Compound & Symmetry & Case & Theory & Remark & Mean atomic volume [Å3/atom] & measured \\
\hline
Li6CSe & P-6m2 & - & r2SCAN & doubtful & 13.1 & - \\
triclinic Mn$_9$Y$_4$O$_{17}$ & P1 & - & PBE+U & - & 12.6 & - \\
Fe2Co3Ni3 & P-4m2 & - & PBEsol & - & 10.6 & - \\
hexagonal SiC (silicon carbide) & P-6m2 & - & PBE & - & 9.1 & SiC (R3m): volume = 10.34 Å³/atom (diffraction) \\
Al3BN4 & P3m1 & - & PBE & - & 9.5 & - \\
cubic InMn$_3$C & Pm-3m & - & PBEsol & - & 11.5 & - \\
wurtzite boron nitride & - & ε_[0001] = +1.5%, uniaxial & r2SCAN & - & 6.0 & unstrained BN (F-43m): volume = 5.91 Å³/atom (diffraction) \\
cubic diamond (carbon) & - & - & PBEsol & - & 5.6 & volume = 5.67 Å³/atom (313 K, diffraction) \\
half-Heusler PtTiGe & F-43m & +1% isotropic strain within the (111) plane & PBE & - & 18.2 & - \\
tetragonal FeMnCa$_2$Si$_2$ & P-4m2 & - & PBEsol & - & 18.7 & - \\
orthorhombic ordered In$_{0.5}$Al$_{0.5}$Sb & Ima2 & - & PBE & - & 33.4 & - \\
cubic NbFeSb (niobium iron antimonide) & F-43m & - & PBEsol & - & 17.0 & - \\
tetragonal CuNaF$_2$ & P4/mmm & - & PBE & - & 12.4 & - \\
rhombohedral LiNO3 & No. 167 & +1% uniaxial strain along [11-20] & PET-MAD-S 1.6 (machine-learned potential) & - & 9.5 & - \\
trigonal AlBN$_2$ & P3m1 & under an applied pressure of 4 GPa & PET-OMat-S (machine-learned potential) & - & 8.2 & - \\
AlSb (aluminum antimonide) & - & - & PW91 & - & 30.5 & volume = 28.86 Å³/atom (diffraction) \\